compound & symmetry & system & theory & mean atomic volume [Å³/atom] & measured \\
\hline
AuNi₅ & P4/mmm, No. 123 & - & PET-OMat-S (machine-learned potential) & 12.0 & - \\
GaAlCo₃Sr & P6₃/mmc, No. 194 & - & SevenNet-0 (machine-learned potential) & 16.0 & - \\
IrRuTiMg & F-43m, No. 216 & -2% biaxial strain in the (111) plane & HSE06 & 14.1 & - \\
Sb₄S₃SeTe₂ & R3m, No. 160 & - & PET-MAD-S 1.6+D3(BJ) (machine-learned potential) & 27.3 & - \\
MoW₂Si & P4₂/mmc, No. 131 & - & r2SCAN & 14.7 & - \\
scheelite-type yttrium orthovanadate & - & -1% biaxial strain in the (100) plane & r2SCAN & 11.7 & unstrained YVO4 (I41/amd): volume 13.28 Å³/atom (diffraction) \\
Ta2Nb2CN & Imm2 & - & PET-OMat-S (machine-learned potential) & 14.0 & - \\
gallium nitride & R3m, No. 160 & +1.6% biaxial strain in the (0001) plane & PET-MAD-S 1.6 (machine-learned potential) & 11.7 & unstrained GaN (P63mc): volume 11.52 Å³/atom (diffraction) \\
bismuth oxytelluride & I4/mmm, No. 139 & - & TPSS & 20.3 & - \\
InAuNb₃Hf & P1, No. 1 & - & PBEsol & 18.4 & - \\
Cd3In2GaSb3S3 & Cm & - & MACE-MPA-0 (machine-learned potential) & 30.2 & - \\
HgWO4 & C2/c & - & r2SCAN+D3(BJ) & 13.5 & volume 13.47 Å³/atom (295 K, diffraction) \\